DFT results

* LiMnPO4 (I-4): DFT-HSE06 maximum local spin moment 4.565 μB; vs experiment: LiMnPO4 (olivine, Pnma): ordered moment 4.29 μB (for Mn)
* RuRhCo2 (P3m1): SevenNet-l3i5 (machine-learned potential) heat of formation 0.10 eV per atom
* GaB3N3P (Pmm2): GFN1-xTB (tight binding) (remark: without LO-TO splitting) highest optical phonon frequency at Γ 1230 1/cm
* Li2TaNbO6 (R-3), -2.4% uniaxial strain along [0001]: DFT-PBEsol conduction-band effective mass 0.61 m_0
* Sr2NCl (strontium nitride chloride) (R-3m), +2% biaxial strain in the (0001) plane: DFT-PBEsol lattice parameter along the a axis 3.930 Å, length of lattice vector c 20.69 Å, crystal density 4.045 g/cm³, mean nearest-neighbor separation 2.747 Å, minimum first-shell distance around Cl 3.109 Å, longest Cl–X distance (X = first-shell neighbor) 3.109 Å; vs experiment: unstrained Sr2NCl (R-3m): a = 3.889, c = 20.898 Å (powder diffraction)
* CuAu-ordered In0.5Ga0.5Sb (P-4m2): DFT-PBEsol lattice parameter along the a axis 4.459 Å, length of lattice vector c 6.346 Å, crystal density 5.635 g/cm³, mean nearest-neighbor separation 2.706 Å
* ordered In0.5Al0.5P (P-4m2), -0.5% uniaxial strain along [110]: DFT-PBE V/N 23.4 A^3/atom
* TiRu2Al (P4/mmm), +3% uniaxial strain along [001]: DFT-PBEsol average lateral strain -0.783 %
* Zr2HfO6 (P-3m1), at 7.5 GPa: AM05 theoretical lowest direct bandgap 3.735 eV
* CsTlCl3 (Pm-3m): DFT-PBE heat of formation -1.35 eV per atom
* Mg2PI (P3m1): DFT-PBE conduction-band effective mass 0.35 m_0
* SnO2 (tin(IV) oxide) (C2221): HSE06@PBE theoretical lowest direct bandgap 3.837 eV; vs experiment: SnO2 (P42/mnm): band gap 3.5 eV (n-type electrode)
* Ni3Al4 (C2/m): MEAM (force field) (remark: doubtful: it relaxed to a cell whose proportions differ from the given one's by over 8%) G_VRH 45.74 GPa, VRH Young's modulus 121.0 GPa
* InGa3Al2N6 (Cm), -1% biaxial strain in the (001) plane: DFT-r2SCAN longest Ga–X distance (X = first-shell neighbor) 1.990 Å, εzz (z normal to the (001) plane) 0.540 %
* MgZnSe2 (P3m1), -1% uniaxial strain along [1-100]: HSE06+SOC theoretical lowest direct bandgap 2.489 eV
* GeSi2 (P-3m1): GW (G0W0 from PBEsol) theoretical bandgap 0.89 eV
* zinc-blende ZnSe: AM05 (remark: doubtful: it includes the strain energy of another functional's geometry) E − EWZ -4.26 meV/atom
* Si2GeO6 (C2), +1.2% biaxial strain in the (001) plane: SevenNet-0 (machine-learned potential) V/N 14.0 A^3/atom
* CdI2-type hafnium(IV) selenide: DFT (LDA) (remark: doubtful: the gap is so narrow that the bands may be crossed or inverted) theoretical bandgap 0.13 eV; vs experiment: band gap 1.13 eV
* LiSbZr2O6 (C2/m): MACE-MPA-0 (machine-learned potential) (remark: without LO-TO splitting) highest optical phonon frequency at Γ 754 1/cm
* Ca2ZrGeO6 (Amm2): r2SCAN+rVV10 theoretical bandgap 3.76 eV
* ZrTaSi2 (R-3m): DFT-PBE in-plane ρλ product 12.87 10⁻¹⁶ Ω m², ρλ along the c-axis 13.07 10⁻¹⁶ Ω m²
* IrCo (R-3m), -1.6% biaxial strain in the (11-20) plane: SevenNet-l3i5 (machine-learned potential) V/N 12.5 A^3/atom
* RbCaInP2 (P-4m2): DFT-PBEsol conduction-band effective mass 0.20 m_0